Simulation summary

Crystal, Space group, Case, Method, Remark, Result, experiment
ZrTiGe2O8, I-4, +1.2% biaxial strain in the (001) plane, optB86b-vdW, doubtful, average electron effective mass 7.16 m_0, -
Ti2Pt2InSb, I-42d, (001) plane strained biaxially by +2.4%, LAK, doubtful, average electron effective mass 0.68 m_0, -
RaSiCl6, R-3, -, PET-MAD-S 1.6 (machine-learned potential), -, G_VRH 11.40 GPa; Hill-averaged Young's modulus 28.95 GPa; c11 27.05 GPa; c12 7.79 GPa; c13 17.48 GPa; c33 80.94 GPa, -
Cs3Na6SbAs2O12, I222, +1.5% shear deformation between [010] and [001], PET-OMAD-S (machine-learned potential), -, energy relative to the unstrained structure 0.176 meV per atom; σ_shear 0.227 GPa, -
CaMg2Hf9P3, P-3m1, -, r2SCAN, -, formation energy -0.22 eV/atom, -
C49 zirconium disilicide, -, (010) plane strained biaxially by +2%, r2SCAN, -, cell parameter a 3.762 Å; cell parameter along the b axis 14.65 Å; cell length c 3.738 Å; ρ_calc 4.752 g/cm³; average nearest-neighbour interatomic distance 2.611 Å; shortest Si–neighbor distance in the first coordination shell 2.419 Å, "ZrSi2 (Cmcm): a = 3.706, b = 14.735, c = 3.672 Å (diffraction, on the paper's own axes); unstrained ZrSi2 (orthorhombic, Cmcm): density = 4880 kg/m³, or 4.88 g/cm³"
HgAsP, C2, -1.2% uniaxial strain parallel to [010], PBEsol, -, density of states within about 0.2 eV of the Fermi energy 0.305 states/eV per atom; uniaxial normal stress (compression negative) -1.349 GPa, -
Sc2MnGeO6, R3, -, PET-OMat-S (machine-learned potential), -, c44 64.86 GPa; VRH Poisson's ratio 0.312; aggregate compressional wave velocity VP 7.400 km s⁻¹; transverse elastic wave velocity in the polycrystal 3.867 km s⁻¹; Debye characteristic temperature from elastic data 572.1 K, -